We ran PET-OMAD-S (machine-learned potential) on Ag2CuAl in No. 156 (external pressure of 2.5 GPa) and found that its cell volume per atom is 14.8 A^3/atom.
When AgBiS2 in R-3m (started as R-3m) is calculated with PET-OMat-S (machine-learned potential), the cell volume per atom is 22.6 A^3/atom. In the lab, AgBiS2 (P-3m1) shows a volume of 22.79 Å³/atom (diffraction).
We ran PBE on Ge7C in No. 156 and found that its cell volume per atom is 21.1 A^3/atom.
When EuTa2O6 in No. 123 (biaxial ε∥ = -1.6%, (001) plane) is calculated with PBE, the cell volume per atom is 13.7 A^3/atom. Measurements on unstrained EuTa2O6 (Pmmm) find a volume of 13.02 Å³/atom (diffraction).
When Ba2PbSnO6 in No. 123 is calculated with PBEsol, the cell volume per atom is 14.8 A^3/atom.
When Ba2SnTiO6 in No. 225 (biaxial ε∥ = +2%, (001) plane) is calculated with LDA, the cell volume per atom is 13.4 A^3/atom.
When TiNiSi2 in No. 31 (biaxial ε∥ = +0.8%, (001) plane) is calculated with PBEsol, the cell volume per atom is 12.8 A^3/atom.
We ran AM05 on L10 FeNi in No. 123 (external pressure of 10 GPa) and found that its cell volume per atom is 10.3 A^3/atom. Measurements on FeNi (P4/mmm) at ambient pressure find a volume of 11.49 Å³/atom (diffraction).
When Sc2CO in P-6m2 is calculated with MACE-MPA-0 (machine-learned potential), the cell volume per atom is 13.8 A^3/atom.
When WVC2 in No. 25 is calculated with PBE, the cell volume per atom is 10.0 A^3/atom.
We ran PBEsol on Zn2SeTe in P-4m2 (-0.5% biaxial strain in the (100) plane) and found that its cell volume per atom is 24.9 A^3/atom.
We ran PBEsol on IrPtGeSi in P21/m (-4.5% uniaxial strain along [010]) and found that its cell volume per atom is 14.9 A^3/atom.
We ran PBE on InAlP2 in P-4m2 (+1% uniaxial strain along [110]) and found that its cell volume per atom is 23.5 A^3/atom.
We ran PBEsol on MgCdSSe in No. 160 and found that its cell volume per atom is 25.4 A^3/atom.
When Mn2Fe3Co7 in No. 69 is calculated with MEAM (force field), the cell volume per atom is 11.4 A^3/atom.
We ran PBEsol on yttrium niobate in No. 13 (initial space group Pc) and found that its cell volume per atom is 12.0 A^3/atom. As measured, YNbO4 (C2/c) has a volume of 12.36 Å³/atom (diffraction).